First-principles data

## SnGe10Si [Pm]
GFN1-xTB (tight binding) results
remark: without LO-TO splitting
highest-frequency Γ mode without LO–TO splitting: 318 cm^-1

## tetragonal MgF2
DFT (r2SCAN) results
remark: without LO-TO splitting
highest-frequency Γ mode without LO–TO splitting: 518 cm^-1
expt.: highest zone-centre phonon = 511.2 cm⁻¹ (rutile, single crystal, 300 K, Raman spectroscopy)

## SnNbGe2 [Pmm2]
DFT (PBEsol) results
remark: without LO-TO splitting
highest-frequency Γ mode without LO–TO splitting: 283 cm^-1

## Pb2AlNbO6 [P4/mmm]
SevenNet-l3i5 (machine-learned potential) results
remark: without LO-TO splitting
highest-frequency Γ mode without LO–TO splitting: 683 cm^-1

## ordered Al0.5Ga0.5As [P-4m2], on the lattice of AlGaP2
DFT (LDA) results
remark: without LO-TO splitting
highest-frequency Γ mode without LO–TO splitting: 426 cm^-1

## galena (PbS) [Fm-3m]
rSCAN results
remark: without LO-TO splitting
highest-frequency Γ mode without LO–TO splitting: 44 cm^-1
expt.: highest zone-centre phonon = 65.04 cm⁻¹ (300 K, zone-centre TO phonon)

## EuGe2-type BaSi2
DFT (PBEsol) results
remark: without LO-TO splitting
highest-frequency Γ mode without LO–TO splitting: 414 cm^-1
expt.: BaSi2 (orthorhombic, Pnma): highest zone-centre phonon = 486 cm⁻¹ (film, Raman microscopy)

## K3NaCr2O8 [P-3m1], at 1.5 GPa
PET-OMAD-S (machine-learned potential) results
remark: without LO-TO splitting
highest-frequency Γ mode without LO–TO splitting: 978 cm^-1
expt.: K3NaCr2O8 (P-3m1) at ambient pressure: highest zone-centre phonon = 943.5 cm⁻¹ (powder, 297 K, infrared absorption)

## CuAu-I ordered InGaAs2 [P-4m2], -1.5% biaxial strain in the (001) plane
vdW-DF-C09 results
remark: without LO-TO splitting
highest-frequency Γ mode without LO–TO splitting: 247 cm^-1

## Ag5CuSb2 [Pmm2]
PET-MAD-S 1.6 (machine-learned potential) results
remark: without LO-TO splitting
highest-frequency Γ mode without LO–TO splitting: 145 cm^-1

## BiSbS3 [R3m], on the lattice of BiSbSe3
PBE+D3 results
remark: without LO-TO splitting
highest-frequency Γ mode without LO–TO splitting: 243 cm^-1

## NbTi2Si2Ge [P2/m]
PET-MAD-S 1.6 (machine-learned potential) results
remark: without LO-TO splitting
highest-frequency Γ mode without LO–TO splitting: 374 cm^-1

## ordered CdS0.2Se0.8 [I-4m2]
PET-OMAD-S (machine-learned potential) results
remark: without LO-TO splitting
highest-frequency Γ mode without LO–TO splitting: 257 cm^-1

## half-Heusler TiCoSb, +2.4% uniaxial strain along [110], other dimensions held
DFT (PBEsol) results
remark: without LO-TO splitting
highest-frequency Γ mode without LO–TO splitting: 256 cm^-1
expt.: unstrained TiCoSb (half-Heusler, F-43m): highest zone-centre phonon = 264 cm⁻¹ (300 K, Raman spectroscopy)

## hcp Au [P63/mmc]
DFT (r2SCAN) results
remark: without LO-TO splitting
highest-frequency Γ mode without LO–TO splitting: 137 cm^-1

## Li2BiSbO6 [R3]
PET-MAD-S 1.6+D3(BJ) (machine-learned potential) results
remark: without LO-TO splitting
highest-frequency Γ mode without LO–TO splitting: 736 cm^-1